First-principles data

Al3GaP4 in P-43m
functional: DFT (PBE)
formation enthalpy: -0.58 eV/atom

Cd1 Mg2 O6 Zn3 in P3m1, No. 156, neutral O vacancy (VO) (site 4 of 6), 36-atom simulation cell, with respect to the elemental phases
functional: MACE-MPA-0 (machine-learned potential)
E_form: 4.31 eV

In3Ga3Se4Te2, sheet
functional: DFT (r2SCAN)
electron band mass: 0.20 m_e

Hg2 S1 Se1 (11-20) in P3m1, No. 156, 10.6 Å thick film
functional: DFT (r2SCAN)
ionization energy: 5.73 eV

Al1 N4 Sc1 Y2 in R-3m, No. 166
functional: SevenNet-0 (machine-learned potential)
bulk modulus B: 194 GPa

Si1 Ti1, (010) film, roughly 10 Å in thickness, outermost Ti sites occupied by Zr
functional: DFT (LDA)
DOS within ~0.2 eV of E_F: 0.683 states/eV per atom

löllingite (FeAs2), (100) slab, 13.1 Å thick film
functional: DFT (r2SCAN)
E_vac − E_F: 4.87 eV

As1 In1 (001) in Pa-3, No. 205, 11.1 Å thick film
functional: DFT (r2SCAN)
E_vac − E_CBM: 4.39 eV
experiment: As1 In1 (phase not stated): electron affinity = 4.9 eV (vacuum-cleaved surface)

Al1 As1 Ga1 N1 (11-20) in P3m1, No. 156, 7.2 Å thick film
functional: DFT (r2SCAN)
remark: doubtful: it includes the strain energy of another functional's geometry
surface energy σ: 0.21 J m⁻²

Mg1 O8 Zn7 in P3m1, No. 156, substitutional P on the O site (PO) (site 7 of 8), substituted fraction x = 1/24
functional: DFT (PBEsol)
computed width of the largest electronic gap close to E_F: 0.224 eV
computed energy of the lowest unoccupied state relative to the highest occupied state: 0.000 eV

As1 Mg3 Sb1 in Cmme, No. 67
functional: DFT (r2SCAN)
formation enthalpy: -0.50 eV/atom

In2 S1 Se1 in P-3m1, No. 164, sheet, 3L
functional: r²SCAN+D3(BJ)
computed minimum direct band gap: 1.399 eV

tetragonal YOCl, substitutional Sr on the Y site (SrY), substituted fraction x = 1/8
functional: DFT (r2SCAN)
lattice constant a: 3.892 angstrom
length of lattice vector c: 6.864 angstrom
mean dopant–neighbour distance over the 4 closest atoms: 2.495 angstrom
lattice volume change on a per-atom basis: 2.532 %

Sn2GeSSe5, Sb substituting for Sn (next to 2 S and 4 Se) in a sheet, 1 in 6
functional: DFT (PBEsol)
remark: doubtful
net magnetic moment of the simulation cell (spin only): 0.456 Bohr magnetons
maximum local spin moment: 0.037 Bohr magnetons

KHg2 in Imma, (110) surface, 6.5 Å film
functional: DFT (r2SCAN)
average nearest-neighbor distance: 3.206 angstrom
slab thickness d between the centres of the outermost atoms: 5.763 angstrom
shortest interatomic distance: 3.025 angstrom

Ba2Ta2O7 in Imma, neutral Cu interstitial, 44-atom cell, from the pure elements
functional: SevenNet-0+D3(BJ) (machine-learned potential)
E_form: 3.34 eV

S5 Se1 W3 in Cm, No. 8, substitutional Ta on the W site (TaW) (next to 5 S and 1 Se), substituted fraction x = 1/9
functional: DFT (LDA)
remark: doubtful: it includes the strain energy of another functional's geometry
substitution energy E_sub: -0.76 eV

Al1 Co1 in P-6m2, No. 187
functional: DFT (PBEsol)
DOS within ~0.4 eV of E_F: 0.741 states/eV per atom
near-E_F spin polarization: -16.21 %
maximum local spin moment: 0.575 Bohr magnetons

N4 Ti3 Zr1 (110) in P4/mmm, No. 123, 4.3 Å thick film
functional: DFT (PBEsol)
average nearest-neighbor distance: 2.077 angstrom
slab thickness d between the centres of the outermost atoms: 2.225 angstrom
shortest interatomic distance: 2.040 angstrom

Ga2 P1 Sb1 (11-20) in P3m1, No. 156, 4.1 Å thick film
functional: DFT (PBE)
average nearest-neighbor distance: 2.398 angstrom
slab thickness d between the centres of the outermost atoms: 2.992 angstrom
shortest interatomic distance: 2.318 angstrom

LaSe, (001) film, about 9 Å thick
functional: DFT (PBE)
E_vac − E_F: 2.36 eV

Al1 As4 Ga1 In2 in Cm, No. 8
functional: DFT (PBEsol)
average distance d_avg from As to the 4 nearest atoms: 2.549 angstrom

Hf1 Re1 Si1 (10-10) in P-62m, No. 189, 12.0 Å thick film
functional: optB88-vdW
computed bandgap: 0.00 eV

hexagonal GeSb2Te4 (10-11), 11.2 Å thick film
functional: DFT (PBE)
DOS within ~0.2 eV of E_F: 0.415 states/eV per atom

Ba1 Si1 (001) in Cmcm, No. 63, 22.5 Å thick film
functional: DFT (PBEsol)
density of states at the Fermi level: 0.298 states/eV per atom

Al2SeS, neutral Se vacancy in a sheet, 36-atom cell, from the pure elements
functional: DFT (PBEsol)
E_form: 2.68 eV

Hf3 O8 Ti1 in C222, No. 21, neutral O vacancy (VO) (site 2 of 3), supercell of 36 atoms
functional: DFT (PBE)
average outward breathing displacement of the defect's nearest neighbours: -0.017 angstrom
displacement d_max of the most displaced host atom: 0.072 angstrom

B1 N1 in P-6m2, No. 187, sheet, 2L
functional: non-SCC DFTB+LJ (tight binding)
computed minimum direct band gap: 3.937 eV
experiment: B1 N1 (hexagonal layered, P63/mmc): smallest direct gap = 6.36 eV (film, 300 K, photocurrent excitation spectroscopy)

Pt1 S2 Se2 Zr1 in P3m1, No. 156, substitutional As on the S site (AsS) (next to 3 Zr), substituted fraction x = 1/8
functional: rev-vdW-DF2
substitution energy E_sub: 2.17 eV

L12 MnNi3 in Pm-3m, No. 221
functional: DFT (PBE)
lattice constant a: 3.567 angstrom
calculated density: 8.456 g/cm3
average nearest-neighbor distance: 2.522 angstrom
shortest interatomic distance: 2.522 angstrom
experiment: a = 3.59 Å (295 K)

N1 W1 in P63mc, No. 186, substitutional Ga on the W site (GaW), substituted fraction x = 1/18
functional: DFT (PBEsol)
DOS within ~0.4 eV of E_F: 0.588 states/eV per atom

GaAlPSb in P3m1
functional: PBE+D3(BJ)
remark: doubtful: it includes the strain energy of another functional's geometry
formation enthalpy: -0.18 eV/atom